First-principles data

Q: What does PBEsol give for the (111) surface plane of cubic CdF2 (12.7 Å thick layer)?
A: The calculated min. direct gap is 3.187 eV.
Experiment gives bulk CdF2 (Fm-3m) a smallest direct gap of 8.7 eV.

Task: estimate the HSE06@PBE result for the (010) surface plane of LuLaO3 in P21/m, #11 (7.5 Å thick layer).
Answer: ionization potential (IP) 5.72 eV

Task: estimate the HSE06@PBE result for PbSnCs2Cl6 in P4/mmm, #123.
Answer: calculated band gap E_g 1.74 eV

Q: What does rVV10 give for a sheet of Mn2SbPSe6 in R3 (1 layer) (remark: doubtful)?
A: The work function Φ is 4.65 eV.

Task: estimate the PBE result for ZnPdTi2 in P4mm, #99.
Answer: softest optical mode frequency at q = 0 (negative if unstable) 146.6 cm-1

Q: What does PBE give for the (111) surface plane of GaNi3 in Pm-3m, #221 (6.1 Å thick layer) (remark: doubtful: it includes the strain energy of another functional's geometry)?
A: The surface energy is 1.56 J/m^2.

Task: estimate the PBE+D3(BJ) result for the (11-20) surface of Ga2AlAs3 in P3m1 (10.1 Å film).
Answer: ionization potential (IP) 5.04 eV

Q: What does SevenNet-0 (machine-learned potential) give for SnCuAg2 in P21/m, #11?
A: The formation enthalpy is 0.01 eV atom⁻¹.

Task: estimate the PBEsol result for a sheet of Hf2ZrSe3Te3 in Cm (2 layers).
Answer: electronic DOS in a window of about ±0.2 eV centered on the Fermi energy 0.204 states/eV per atom

Task: estimate the PBEsol result for the (100) surface plane of TiWO4 in I-4m2, #119 (3.9 Å thick layer).
Answer: surface energy 0.90 J/m^2

Task: estimate the HSE03 result for a freestanding sheet of InBi2SbTe6 (remark: doubtful).
Answer: E_vac − E_CBM 4.87 eV

Q: What does PBEsol give for a neutral O vacancy (site 3 of 7) in La2Ti2O7 in Cmc21 (44-atom cell) (remark: doubtful)?
A: The net magnetic moment of the simulation cell (spin only) is 0.222 μB and the highest spin magnetic moment among all atomic sites is 0.021 μB.